DFT results

1. HfNbCrN3 (C2): DFT-HSE06 theoretical VBM–CBM gap 0.00 eV
2. ZrSn2PtS8 (P3m1): rev-vdW-DF2 theoretical VBM–CBM gap 0.54 eV
3. Ru7Al2 (P-3m1), using the Fe7Al2 cell parameters: BEEF-vdW theoretical VBM–CBM gap 0.00 eV
4. Ba2OTe (P4/nmm), biaxially strained by -3% in the (001) plane: DFT-HSE06 theoretical VBM–CBM gap 2.56 eV [lab value: Ba2OTe (P4/nmm): optical gap = 2.93 eV (for light polarised perpendicular to c, at an unstated temperature, by optical absorption, on a thin flake of a single crystal)]
5. TaW3Se7Te (P3m1): r2SCAN+D3(BJ) theoretical VBM–CBM gap 0.00 eV
6. Ti2C (P-3m1): DFT-HSE06 theoretical VBM–CBM gap 0.00 eV
7. Be2Ge2PSbAs2 (C2): r2SCAN+rVV10 theoretical VBM–CBM gap 0.55 eV
8. Ba6ScPbO2 (P4/mmm), P4/mmm order with 33% unlike pairs: DFT-PBEsol theoretical VBM–CBM gap 0.00 eV